First-principles data

r2SCAN gives La3Sb5O12 (I-43m) a crystallographic density Dx of 5.77 g/cm3, an E_compound − E_competing phases of -44 meV/atom and a cohesion energy of 5.30 eV per atom.
rev-vdW-DF2 gives Cs2La2S3 (cesium lanthanum sulfide) (P-3m1) a magnetic moment per atom of 0.00 μ_B/atom.
r2SCAN+rVV10 gives InGa2Te3 (C2/m) a crystallographic density Dx of 5.44 g/cm3, an E_compound − E_competing phases of 17 meV/atom and a cohesion energy of 3.09 eV per atom.
r2SCAN gives Si9O4N7 (P2_1) a magnetic moment per atom of 0.00 μ_B/atom.
Measurements on Bi2Se3 (Pnma) find a volume of 28.11 Å³/atom (diffraction). vdW-DF-cx gives guanajuatite (Bi2Se3) a cell volume per atom of 27.5 Å³/atom.
HSE06 predicts that Al2CuLi3O4F2 (P-3m1) has a calculated band-gap energy of 3.30 eV.
a hybrid's calculation of manganese's light (HSE06 ΔSCF on r2SCAN+U's structure, scaled to measurement) gives Ca2Ge3O8 (C2/m) a Mn²⁺ photoluminescence (PL) energy of 2.1 eV.
r2SCAN gives V2Ge2N (P6_3/mmc) a calculated band-gap energy of 0.00 eV.
r2SCAN+rVV10 gives KTaMo2Se6 (potassium tantalum molybdenum selenide) (P-62m) a formation energy of -0.97 eV per atom.
r2SCAN+rVV10 gives UO2Cl2·H2O (P21/m) a cell volume per atom of 16.8 Å³/atom.
r2SCAN predicts that the (11-20) surface plane of Be2SiC2 (P6_3cm) has a surface energy per unit area of 2.31 J m-2.
r2SCAN gives ordered Mg0.5Cd0.5Te (P-4m2) a magnetic moment per atom of 0.00 μ_B/atom.